Computed values

Within MS1, Ir at the In position in indium(III) phosphide (1 in 16) is found to have a substitution energy of 2.25 eV. Within PET-OMat-S (machine-learned potential), Cu5 Ni1 Ru2 (11$\bar{2}$0) [P3m1, trigonal] (3.9 Å film) is found to have a surface energy of 2.01 J/m². Within BEEF-vdW, Ca1 Y8 (110) [I4/mmm, tetragonal] (7.5 Å film) (remark: doubtful: it includes the strain energy of another functional's geometry) is found to have a surface energy of 1.11 J/m². A neutral vacancy on the Ca sublattice (8-fold site) in calcium digermanide [P$\bar{3}$m1, trigonal] (36-atom cell) was studied in PBEsol, where its density of states within about 0.4 eV of the Fermi level equals 0.174 states/eV per atom. Within PBEsol, As1 Ba1 F1 (010) [C2/m, monoclinic] (6.7 Å film) is found to have an electron affinity of 2.36 eV. Within PBEsol, Ca at the Sc position (9-fold site) in N2 Sc4 Te3 [Pnma, orthorhombic] (1 in 16) is found to have a substitution energy of 1.13 eV. Within PBEsol, a neutral vacancy on the Se sublattice (next to 2 As) in As2 Ba1 Se6 Te2 [P$\bar{1}$, triclinic] (33-atom cell) is found to have a theoretical gap between filled and empty levels of 0.178 eV. O at the Cl position in Br2 Cl4 Cs2 Sn1 [I4/mmm, tetragonal] (1 in 16) was studied in HSE06, where its lattice constant a equals 7.734 Å, its lattice constant c equals 10.63 Å, its mean distance from the doped site to its nearest neighbour equals 2.011 Å and its change in volume per atom equals 0.009 %. Within HSE06, As2 Ca1 Mn2 [P$\bar{3}$m1, trigonal] is found to have a theoretical widest gap near the Fermi level of 1.125 eV, a theoretical gap between filled and empty levels of 1.125 eV and a largest spin moment on one atom of 4.445 μB. A neutral Pd vacancy (site 2 of 3) in La2Pd4InAl3 [C222] (30-atom cell, from the pure elements) was studied in r2SCAN-L (remark: doubtful: it includes the strain energy of another functional's geometry), where its formation energy equals 1.60 eV. Within PBEsol, L12 TiPt$_{3}$ [Pm$\bar{3}$m, cubic] is found to have a density of states within about 0.4 eV of the Fermi level of 0.765 states/eV per atom. Within r2SCAN, Cd4HgSSe4 [Imm2] is found to have a lattice constant a of 4.313 Å, a lattice constant b of 4.315 Å and a lattice constant c of 30.37 Å. The (110) surface of Pt3PdNi4 [P4mm] (3.8 Å film) was studied in HSE06 (remark: doubtful: it includes the strain energy of another functional's geometry), where its surface energy equals 1.81 J/m². Within r2SCAN+SOC, Pt at the Pd position (11-fold site) in Pd6 Si4 Zr1 [P$\bar{6}$m2, hexagonal] (1 in 36) (remark: doubtful: it includes the strain energy of another functional's geometry) is found to have a substitution energy of -0.20 eV. Within r2SCAN+D3(BJ)-ATM, Al7 Ge1 In4 P12 [P1, triclinic] (far pair) (remark: doubtful: the reference from which the result counts may be unsound) is found to have an interaction energy of the pair (negative for attraction) of -0.218 eV. Within PBEsol, La1 Rh2 (10$\bar{1}$0) [P6$_{3}$/mmc, hexagonal] (13.9 Å film) is found to have a surface energy of 1.62 J/m². Measurements on Br6 Na3 Sm1 (R-3) find a = 7.408, c = 19.989 Å (single crystal, single-crystal XRD). Within PBEsol, Br6 Na3 Sm1 [R$\bar{3}$, rhombohedral] is found to have a lattice constant a of 7.377 Å and a lattice constant c of 20.22 Å. Within HSE06, As2 Ba1 Na4 [R$\bar{3}$m, rhombohedral] is found to have a formation energy of -0.69 eV per atom. N substituting for S in KScS2 [R-3m] (5.56% N) was studied in HSE06, where its theoretical widest gap near the Fermi level equals 2.850 eV and its theoretical gap between filled and empty levels equals 0.000 eV. Within HSE06, Ag1 Ga1 In1 Na1 Te4 [I$\bar{4}$, tetragonal] is found to have a formation energy of -0.52 eV per atom. Within PBEsol, S at the N position in N1 Ti1 W1 [I4$_{1}$md, tetragonal] (1 in 10) is found to have a density of states within about 0.4 eV of the Fermi level of 0.567 states/eV per atom. Within r2SCAN+rVV10, Al8 Au1 (001) [I4/mmm, tetragonal] (8.0 Å film) (remark: doubtful: it includes the strain energy of another functional's geometry) is found to have a surface energy of 1.25 J/m². Within PBEsol, Pt at the Au position in Au2 Ga1 Sr1 [P6$_{3}$/mmc, hexagonal] (1 in 16) is found to have a density of states within about 0.4 eV of the Fermi level of 0.452 states/eV per atom. Within r2SCAN, a neutral vacancy on the Zr sublattice (8-fold site) in Pd4 Sb4 Zr3 [P1, triclinic] (33-atom cell) is found to have a density of states within about 0.4 eV of the Fermi level of 0.436 states/eV per atom.